[PBE] Ta2WCN2 (Amm2), (010) surface, 13.8 Å film: WF = 4.4 eV
[r2SCAN] LiFeO2 (11-20) (R-3m, rhombohedral), t_film = 8.4 Å (remark: doubtful): WF = 4.2 eV
[rSCAN] cubic TiC (110), t_film = 9.1 Å: WF = 3.9 eV; vs observed: work function 3.7 eV ((110) face)
[r2SCAN] Ru2Rh (001) (Cmcm, orthorhombic), t_film = 6.4 Å: WF = 5.1 eV
[PBE] rock-salt NbC (001), t_film = 9.0 Å: WF = 3.6 eV; vs observed: NbC (Fm-3m): work function 3.8 eV
[PBEsol] MgSb2 (010) (P2_1/m, monoclinic), t_film = 4.0 Å: WF = 4.3 eV
[r2SCAN] LuB2, (11-20) surface slab, thickness ≈ 10 Å, Zr substituted for the outermost Lu: WF = 3.9 eV
[LDA] GaAl (100) (Aem2, orthorhombic), t_film = 13.7 Å: WF = 4.2 eV
[PBE] hexagonal YPdAl (10-10), t_film = 6.2 Å: WF = 2.9 eV
[RPBE] B2 PdAl (110) (Pm-3m, cubic), t_film = 6.5 Å: WF = 4.6 eV
[PBEsol] Ru, (111) surface slab, thickness ≈ 11 Å, Cu substituted for the outermost Ru: WF = 4.8 eV
[r2SCAN] delta-TaNi3 (001), t_film = 9.0 Å: WF = 4.4 eV
[PBE] NbSe2, neutral niobium vacancy (V_Nb) in a sheet, 36 atoms per supercell: WF = 5.4 eV
[PBEsol] BSb (110) (F-43m, cubic), t_film = 5.6 Å: WF = 5.1 eV
[LDA] CuClBr (Cm, monoclinic), free-standing 2D crystal, 3 ML (remark: doubtful): WF = 6.5 eV
[r2SCAN+rVV10] CaAg (Cmcm), (001) surface, 7.0 Å film: WF = 3.3 eV
[PBE] FeB (001) (Cmcm, orthorhombic), t_film = 4.4 Å: WF = 4.8 eV; vs observed: FeB (Pnma): work function 3.6 eV
[rev-vdW-DF2] Ni2SSe (P4mm, tetragonal), free-standing 2D crystal, 5 ML (remark: doubtful): WF = 4.8 eV
[PBE] NiAgCu4 (Cm), (010) surface, 3.7 Å film: WF = 4.7 eV
[PBE+D3(BJ)] beta-brass (CuZn), (110) surface, t_film = 6.2 Å: WF = 4.6 eV
[RPBE] AuCu3Sn4 (010) (C2/m, monoclinic), t_film = 6.3 Å: WF = 4.1 eV
[rev-vdW-DF2] Rh (111) (Fm-3m, cubic), t_film = 8.8 Å: WF = 5.5 eV; vs observed: work function 5.4 eV (fcc, (111) face)
[PBEsol] Ni2ZnCu (110) (Fm-3m, cubic), t_film = 4.0 Å: WF = 4.8 eV
[PBEsol] Cu2GaAl2 (11-20) (P3m1, trigonal), t_film = 4.1 Å: WF = 4.5 eV
[rev-vdW-DF2] Nb4N5 (001) (I4/m, tetragonal), t_film = 4.3 Å: WF = 3.5 eV
[PBE] rock-salt SnAs (001), t_film = 14.3 Å: WF = 4.2 eV
[PBEsol] TaMoN2 (10-10) (P-3m1, trigonal), t_film = 7.4 Å: WF = 4.5 eV
[PBE] Cr3Te2Se (11-20) (P-6m2, hexagonal), t_film = 5.7 Å: WF = 4.1 eV
[PBE] LiMg2Pt (110) (Fm-3m, cubic), t_film = 6.8 Å: WF = 3.8 eV
[PBEsol] Ta, (111) surface slab, film thickness ~13 Å: WF = 3.9 eV
[PBEsol] ScNbS4 (P2/m), sheet, 2 layers: WF = 6.1 eV
[PBEsol] MnFeB2 (100) (Pmn2_1, orthorhombic), t_film = 8.9 Å: WF = 4.8 eV